In the lab, Ir (Fm-3m) shows a band gap of 0 eV (a metal, no gap). According to PBEsol, hcp Ir (P63/mmc) has a computed band gap of 0.00 eV.
At the PBE level, WSiGe (Pmmn) (2 + 2 superlattice) shows a computed band gap of 0.00 eV.
According to RPBE, RbKCl2 (P4/mmm) (1 + 1 superlattice) has a computed band gap of 4.82 eV.
According to PBE, RbKNb2O6 (Pma2) (2 + 2 superlattice) has a computed band gap of 1.66 eV.
According to LDA, SnPbSi4Ge6 (Pmm2) (1 + 1 superlattice) (remark: doubtful: the gap is so narrow that the bands may be crossed or inverted) has a computed band gap of 0.13 eV.
At the HSEsol level, an ultrathin sheet of PtSe2 (platinum diselenide) (two layers, turned 180°, Se over a deeper Se) shows a computed band gap of 1.00 eV.
At the PBE+D3(BJ) level, an ultrathin sheet of WSSe shows a computed band gap of 1.79 eV.
At the r2SCAN+rVV10 level, an ultrathin sheet of Ga2SeS (two layers, parallel, S over Se) shows a computed band gap of 2.24 eV.
Measurements on Si0.5Ge0.5 (alloy, amorphous) find an optical gap of 1.45 eV (film, hydrogenated a-Si,Ge:H, about 50 at.% Ge, glow discharge, Tauc plot). According to HSE06, SiGe (Pmma) (2 + 2 superlattice) has a computed band gap of 0.94 eV.
In experiments on CsSnCl3 (Pm-3m), the optical gap is 2.83 eV (at room temperature, by diffuse reflectance, on a powder). At the PBEsol level, cubic CsSnCl3 (Pm-3m) shows a computed band gap of 0.53 eV.
According to PBE+D3(BJ), an ultrathin sheet of Al2SeS (two layers, parallel, Se over Al) has a computed band gap of 1.73 eV.
At the WC level, Cu2AgIn (P4/mmm) shows a computed band gap of 0.00 eV.